DFT results

PBE gives aluminium nitride (pressure: 10 GPa) a frequency of the lowest Γ-point optical mode (negative values denote imaginary frequencies) of 236.8 cm-1, an average high-frequency dielectric constant of 4.453, a zero-frequency electronic refractive index (directional average) of 2.110 and a birefringence Δn (ne − no) of 0.052. Experiment gives AlN (P63mc) at ambient pressure an electronic permittivity of 4.6. Experiment gives AlN (wurtzite, P63mc) at ambient pressure a refractive index of 2.2 (300 K).

Stillinger-Weber (force field) gives Cd₂Hg₂STe₃ (Pm) a frequency of the lowest Γ-point optical mode (negative values denote imaginary frequencies) of 47.00 cm-1.

r²SCAN+D3(BJ) predicts that ordered Hf₀.₅Ti₀.₅S₂ (P-3m1) (-2% equibiaxial strain in (0001)) has a frequency of the lowest Γ-point optical mode (negative values denote imaginary frequencies) of 31.41 cm-1.

PET-OMat-S (machine-learned potential) predicts that Cu₂PbGeSe₄ (I-4) has a frequency of the lowest Γ-point optical mode (negative values denote imaginary frequencies) of 25.55 cm-1.

r2SCAN predicts that MgCdHg₃Te₅ (magnesium cadmium mercury telluride) (Imm2) has a frequency of the lowest Γ-point optical mode (negative values denote imaginary frequencies) of 18.00 cm-1.

PBE gives cadmium(II) telluride (uniaxial strain ∥ [001]: -1.6%) a frequency of the lowest Γ-point optical mode (negative values denote imaginary frequencies) of 131.2 cm-1.

PBEsol predicts that intermetallic TiNbRu₂ (Fm-3m) (pressure: 15 GPa) has a frequency of the lowest Γ-point optical mode (negative values denote imaginary frequencies) of 203.2 cm-1.

CHGNet 0.3.0+D3(BJ) (machine-learned potential) predicts that CdI2-type magnesium diiodide (+2.4% equibiaxial strain in (0001)) has a frequency of the lowest Γ-point optical mode (negative values denote imaginary frequencies) of 35.56 cm-1.

PBE gives RbPbBr2I (P4/mmm) a frequency of the lowest Γ-point optical mode (negative values denote imaginary frequencies) of -37.45 cm-1.

PBE predicts that PbSnS₂ (lead tin sulfide) (R-3m) has a frequency of the lowest Γ-point optical mode (negative values denote imaginary frequencies) of -29.53 cm-1.

PBEsol gives SnSiO4 (Cmmm) (on the lattice of SnGeO4) a frequency of the lowest Γ-point optical mode (negative values denote imaginary frequencies) of 177.2 cm-1.

PBEsol predicts that scheelite-type strontium tungsten oxide has a frequency of the lowest Γ-point optical mode (negative values denote imaginary frequencies) of 67.27 cm-1, an average high-frequency dielectric constant of 3.646, a zero-frequency electronic refractive index (directional average) of 1.909 and a birefringence Δn (ne − no) of 0.017. In experiments on SrWO4 (I41/a), the refractive index is 1.8618 (at 589 nm, in the basal plane).

PET-OMAD-S (machine-learned potential) predicts that α-germanium(II) telluride (R3m) (ε_biax = +2.25% in the (0001) plane, all other strains zero) has a frequency of the lowest Γ-point optical mode (negative values denote imaginary frequencies) of 63.43 cm-1.

PBEsol gives tetragonal barium dioxide (-1.6% equibiaxial strain in (100)) a frequency of the lowest Γ-point optical mode (negative values denote imaginary frequencies) of 161.9 cm-1, an average high-frequency dielectric constant of 3.714 and a zero-frequency electronic refractive index (directional average) of 1.927. In experiments on unstrained BaO2 (I4/mmm), the refractive index is 1.775 (at 589 nm, middle principal value).

PBE predicts that ordered ZnS₀.₇₅Se₀.₂₅ (R3m) has a frequency of the lowest Γ-point optical mode (negative values denote imaginary frequencies) of 52.98 cm-1, an average high-frequency dielectric constant of 6.271 and a zero-frequency electronic refractive index (directional average) of 2.504.

PET-MAD-S 1.6 (machine-learned potential) gives In₃AlB₂P₆ (Cm) a frequency of the lowest Γ-point optical mode (negative values denote imaginary frequencies) of 90.08 cm-1.

revPBE+D3 predicts that trigonal Se (P3221) has a frequency of the lowest Γ-point optical mode (negative values denote imaginary frequencies) of 109.1 cm-1.

PBE gives Al2AsSb (R3m) (-0.8% biaxial strain in the (0001) plane) a frequency of the lowest Γ-point optical mode (negative values denote imaginary frequencies) of 59.35 cm-1.

r²SCAN+D4 predicts that Cd₂ZnS₃ (cadmium zinc sulfide) (Imm2) has a frequency of the lowest Γ-point optical mode (negative values denote imaginary frequencies) of 51.45 cm-1, an average high-frequency dielectric constant of 5.501 and a zero-frequency electronic refractive index (directional average) of 2.345.

SevenNet-l3i5 (machine-learned potential) predicts that Hf₄CN₃ (Pmmm) has a frequency of the lowest Γ-point optical mode (negative values denote imaginary frequencies) of 95.59 cm-1.

PBE gives NiAs-type scandium monotelluride a frequency of the lowest Γ-point optical mode (negative values denote imaginary frequencies) of 117.4 cm-1.

PET-OMat-S+D3(BJ) (machine-learned potential) gives Hf₃Si₃N₈ (R3) a frequency of the lowest Γ-point optical mode (negative values denote imaginary frequencies) of 82.38 cm-1.

PBEsol gives CoNiAl2 (P4/mmm) (-1.2% biaxial strain in the (100) plane) a frequency of the lowest Γ-point optical mode (negative values denote imaginary frequencies) of 190.3 cm-1.

RPBE gives BaSr₂O₃ (barium strontium oxide) (P-3m1) (under uniaxial strain of -3% in the [0001] direction, other dimensions fixed) a frequency of the lowest Γ-point optical mode (negative values denote imaginary frequencies) of 71.04 cm-1.

PBE gives ordered Zr₀.₅Hf₀.₅O₂ (P-4m2) (remark: doubtful) a frequency of the lowest Γ-point optical mode (negative values denote imaginary frequencies) of 54.31 cm-1.

PBE+D3(BJ) predicts that tetragonal BiOBr (P4/nmm) has a frequency of the lowest Γ-point optical mode (negative values denote imaginary frequencies) of 64.24 cm-1, an average high-frequency dielectric constant of 6.738, a zero-frequency electronic refractive index (directional average) of 2.596 and a birefringence Δn (ne − no) of -0.382. In experiments on BiOBr (layered BiOBr, P4/nmm), the refractive index is 2.2 (nanostructure, at 1550 nm, in the basal plane, spectral ellipsometry).

PBE predicts that trisilicon tetranitride (I-43d) (in the Ge₃N₄ lattice) has a frequency of the lowest Γ-point optical mode (negative values denote imaginary frequencies) of 272.7 cm-1 and an average high-frequency dielectric constant of 5.238. Measurements on unstrained Si3N4 (amorphous) find an electronic permittivity of 3.8.

MACE-MPA-0 (machine-learned potential) gives ScInGa₂O₆ (scandium indium gallium oxide) (Cm) a frequency of the lowest Γ-point optical mode (negative values denote imaginary frequencies) of 74.59 cm-1.

rigid-ion Morse (force field) predicts that rutile GeO2 (P42/mnm) (+2.4% biaxial strain in the (001) plane) has a frequency of the lowest Γ-point optical mode (negative values denote imaginary frequencies) of 220.1 cm-1.

r2SCAN gives In₂GaAs₃ (indium gallium arsenide) (I-4m2) (in the In₂GaSb₃ lattice) a frequency of the lowest Γ-point optical mode (negative values denote imaginary frequencies) of 55.63 cm-1.

PET-MAD-S 1.6+D3(BJ) (machine-learned potential) predicts that Rb₂Au₂I₃Cl₃ (Fmm2) has a frequency of the lowest Γ-point optical mode (negative values denote imaginary frequencies) of -49.17 cm-1.

MACE-MPA-0+D3(BJ) (machine-learned potential) predicts that ferroelectric sodium nitrite (uniaxial strain ∥ [001]: -0.8%) has a frequency of the lowest Γ-point optical mode (negative values denote imaginary frequencies) of 138.9 cm-1.